DFT results

crystal	symmetry	case	method	remark	result	lab value
monoclinic gallium aluminum phosphide (GaAl5P6)	Pm	lattice parameters set to GaAl5As6 values	HSE06@PBE	-	calculated band gap Eg 2.5 eV	-
trigonal Na6S5O	P31m	biaxially strained by -1.5% in the (0001) plane	PBEsol	-	frequency of the lowest Γ-point optical mode (negative values denote imaginary frequencies) 49.99 cm-1	-
tetragonal barium tin zirconium oxide (Ba2SnZrO6)	P4/mmm	-	PBEsol	-	CBM effective mass 0.31 mₑ	-
Ba2ZrPbO6	P4/mmm	+3% biaxial strain in the (001) plane	HSE06@PBE	-	calculated band gap Eg 1.3 eV	-
TlAgSe	P4/mmm	at 15 GPa	PBEsol+D3(BJ)	-	mean atomic volume 22 A^3/atom	TlAgSe (Pnma) at ambient pressure: volume = 25.11 Å³/atom (diffraction)
Sn2WCrS8	-	sheet, +3% biaxial strain in its plane	PBEsol	-	E_strained − E_unstrained 10.33 meV per atom; avg. in-plane σ2D (tension > 0) 2.268 N/m	-
rhombohedral AgCrSeTe	R3m	biaxially strained by -1.5% in the (0001) plane	SevenNet-0 (machine-learned potential)	-	E_strained − E_unstrained 2.566 meV per atom; ⟨σ∥⟩ (tension positive) -1.161 GPa	-
monoclinic InTaAs2I2	Pm	at 1 gigapascals	HSEsol	-	calculated band gap Eg 0.3 eV	-
rhombohedral ordered InAs0.2Sb0.8	R3m	-	PET-OMAD-S (machine-learned potential)	-	enthalpy of formation -0.1 eV/atom	-
chalcopyrite CuGaTe2	-	-	PET-OMat-S+D3(BJ) (machine-learned potential)	-	mean atomic volume 27 A^3/atom	-
cubic Pt-Zn-Sn compound Pt2ZnSn	F-43m	at 4 gigapascals	PBE	-	DOS within ~0.2 eV of EF 0.478 states/eV per atom; ⟨vF⟩ 7.084 10⁵ m/s	-
trigonal ordered ZnSe0.5Te0.5	P3m1	biaxially strained by +1.5% in the (11-20) plane	PET-OMat-S (machine-learned potential)	-	mean atomic volume 27 A^3/atom	-
hexagonal CaCdAsBr	P-6m2	lattice parameters set to CaCdAsCl values	PBEsol	-	mean nearest-neighbour (NN) spacing 2.679 Å; average nearest-neighbor distance at the 5-coordinate Br site 2.805 Å	-
monoclinic ordered Cd0.25Zn0.75O	Cm	biaxially strained by +2% in the (100) plane	PBEsol	doubtful: the gap is so narrow that the bands may be inverted	mh* (harmonic average over directions) 0.214 mₑ	-
orthorhombic indium niobium oxide (InNbO4)	Cmmm	+2% (001) biaxial strain, out-of-plane dimension fixed	LDA	-	CBM effective mass 0.55 mₑ	-
tetragonal ordered Cd0.5Hg0.5Se	P-4m2	-	PBE	-	mean atomic volume 30 A^3/atom	-
tetragonal Ti-Al compound TiAl	P4/nmm	uniaxial strain ε = -1.5% along [100]	rSCAN	-	mean atomic volume 16 A^3/atom	-
monoclinic FeZnPBr	Pm	-	PBE	-	a-axis lattice constant 6.907 Å; lattice parameter b 3.452 Å; c 7.133 Å; ρ 5.143 g/cm³; mean nearest-neighbour (NN) spacing 2.443 Å; β (conventional cell) 118.2 degrees	-
rhombohedral scandium bismuth aluminum oxide (Sc2BiAlO6)	R3	-	SevenNet-0 (machine-learned potential)	without LO-TO splitting	highest-frequency Γ mode without LO–TO splitting 664 cm-1	-
Sc2TeSe	P3m1	-	PBE+D3(BJ)	doubtful: the average over energy may be far from the value at the Fermi level itself, and can even change the other way	DOS within ~0.4 eV of EF 0.593 states/eV per atom	-
orthorhombic ordered MnSe0.5Te0.5	C222	uniaxial strain ε = -1% along [001]	PBEsol	-	maximum first-shell Te–neighbour separation r_max 2.647 Å; mean ε_trans 0.429 %	-
Pb2GeSi	C2/m	-	PET-OMat-S (machine-learned potential)	-	B0 28 GPa	-
SrPbPBr	-	nanosheet	PBEsol	doubtful	IP 6.1 eV	-
tetragonal Ca2TiSiO6	P4/mmm	-	PBE	-	enthalpy of formation -3.0 eV/atom	-